DFT results

Calculations on AgPt2Zn2Ga2 (R-3m) with hybrid DFT (HSE06) (remark: doubtful: it includes the strain energy of another functional's geometry) yield a formation enthalpy of -0.52 eV/atom. With DFT (PBEsol), we obtain for CdBe4S4Se (R3m) a calculated energy gap of 0.83 eV. With PBEsol+U, we obtain for TiNH (F-43m) (remark: without LO-TO splitting) a highest Γ-point phonon frequency of 1104 cm⁻¹. With HISS, we obtain for Mn6SSe2Te3 (Pm) (at the lattice parameters of Mg6SSe2Te3) a calculated energy gap of 1.83 eV. Calculations on K2CaI2Br2 (Cm) with optB86b-vdW (remark: doubtful: it includes the strain energy of another functional's geometry) yield a formation enthalpy of -2.01 eV/atom. Calculations on Sr3CaS4 (P4/mmm) with PBEsol on HSE06 bands + SOC yield an isotropically averaged electron mobility μ_e at 300 K of 51.31 cm² V⁻¹ s⁻¹, an ab-plane electron mobility μ_e at T = 300 K of 52.79 cm² V⁻¹ s⁻¹ and a μ_e,∥c (300 K) of 48.34 cm² V⁻¹ s⁻¹. With DFT (r2SCAN), we obtain for Zr2TaSiC4 (P3m1) (+1.5% biaxial strain in the (11-20) plane) a unit cell dimension a of 3.434 Å, a lattice constant c of 11.56 Å, a density of 6.265 g cm⁻³, an average distance from each atom to its closest neighbor of 2.051 Å, a minimum distance from C to its nearest neighbors of 1.987 Å and a longest C bond length in the first coordination shell of 2.217 Å. Calculations on Ba2AlGa3Se8 (Pm) with DFT (r2SCAN) yield a static dielectric constant of 8.9. With hybrid DFT (HSE06), we obtain for LuScIn2N4 (R-3m) a calculated smallest direct gap of 2.865 eV. With PET-OMAD-S (machine-learned potential), we obtain for MoNb (Fd-3m) (remark: without LO-TO splitting) a highest Γ-point phonon frequency of 249 cm⁻¹. Calculations on MgZnSn2O6 (R3) with HSE06+BSE yield a n at 589 nm including e–h interaction of 1.997. Calculations on Ga7AlN5As3 (P3m1) (-4.5% biaxial strain in the (0001) plane, other dimensions held) with DFT (PBEsol) yield an average distance from each atom to its closest neighbor of 1.997 Å, a minimum distance from Al to its nearest neighbors of 1.972 Å and a longest Al bond length in the first coordination shell of 1.974 Å. With PET-OMat-S (machine-learned potential), we obtain for Ni5GeGa (P4/mmm) a lowest optical phonon frequency at Γ (imaginary shown as negative) of 121.9 cm⁻¹. Calculations on K3Na3Sb2AsH3 (R3) with DFT (r2SCAN) yield a mean electronic dielectric constant ε_∞ of 4.926 and a long-wavelength refractive index n_∞ averaged over polarisation directions of 2.220. Calculations on MoPt3 (P63/mmc) with SevenNet-0 (machine-learned potential) yield a cell volume per atom of 15.6 A^3/atom. With r²SCAN+rVV10, we obtain for ZrRuFeSn (F-43m) (uniaxially strained by +2.4% along [110]) an E(ε) − E(0) of 7.835 meV atom⁻¹ and a uniaxial normal stress (compression negative) of 6.583 GPa. With hybrid DFT (HSE06), we obtain for LiClF2 (P63/mmc) a density of 2.464 g cm⁻³, an average distance from each atom to its closest neighbor of 1.935 Å, a unit cell dimension a of 3.337 Å, a lattice constant c of 11.24 Å and an average nearest-neighbor distance at the 6-coordinate Li site of 2.145 Å. Calculations on Na2SnZrSe2S2 (P2/m) with hybrid DFT (HSE06) (remark: doubtful: the gap is so narrow that the bands may be inverted) yield a harmonic mean of the directional hole effective masses of 0.312 m₀. Calculations on SrMgZn2Ge2 (P-3m1) with PET-OMAD-S (machine-learned potential) (remark: without LO-TO splitting) yield a highest Γ-point phonon frequency of 228 cm⁻¹. With OFR2, we obtain for BaCu2Bi2 (P4/nmm) a cell volume per atom of 24.7 A^3/atom. With hybrid DFT (HSE06), we obtain for Cs3RbAg2P2 (Pm) a lowest optical phonon frequency at Γ (imaginary shown as negative) of 37.99 cm⁻¹. In the lab, BiInO3 (Pna21) shows a volume of 13.99 Å³/atom (diffraction). Calculations on BiInO3 (Cm) with MACE-MPA-0 (machine-learned potential) yield a cell volume per atom of 17.1 A^3/atom. Calculations on VCo3Te4 (P-43m) with PET-OMat-S (machine-learned potential) yield a shear modulus (VRH average) of 8.00 GPa, an isotropic Young's modulus in the Voigt–Reuss–Hill (VRH) scheme of 22.16 GPa, an elastic modulus C11 of 44.67 GPa, an elastic modulus C12 of 25.55 GPa, an elastic modulus C44 of 7.11 GPa and a ν_VRH of 0.384. Calculations on ZnCd3Te3Se (R3m) with PBEsol0 yield a calculated smallest direct gap of 1.997 eV. With DFT (r2SCAN), we obtain for KBiTi2O6 (P4mm) a cell volume per atom of 12.7 A^3/atom. Calculations on Y2NBi (P4/nmm) with hybrid DFT (HSE06) yield a formation enthalpy of -1.46 eV/atom. Calculations on Pb3SnS2Se2 (Cmmm) (pressure: 4 GPa) with optPBE-vdW yield a cell volume per atom of 26.5 A^3/atom. Calculations on WO3 (P4/nmm) (+1.5% shear strain between [001] and [110]) with DFT (PBEsol) yield an E(ε) − E(0) of 0.580 meV atom⁻¹ and a shear stress component of 0.892 GPa. Calculations on Cd2SnSSe2 (P3m1) with LAK yield a harmonic mean of the directional hole effective masses of 0.621 m₀. Calculations on MgZnAl (Cmcm) with DFT (r2SCAN) yield a λ of 0.540 and a mean free path l_e of conduction electrons at 300 K of 10.88 nm. With r²SCAN+rVV10, we obtain for Bi2As2STe5 (R3m) a m_e* of 0.14 m₀. With HSE03, we obtain for Nb4C2SeSTe2 (Cm) (remark: doubtful: it includes the strain energy of another functional's geometry) a formation energy referenced to the P3m1 phases of Nb2CSTe and Nb2CSeTe of 0.108 meV atom⁻¹.